AlNi3Li2O6 in C2; PBE+U; average volume per atom 8.8 A^3/atom
cubic antiperovskite PbCa3O; DFT-r2SCAN; average volume per atom 22.8 A^3/atom; vs experimental value: volume = 22.77 Å³/atom (diffraction)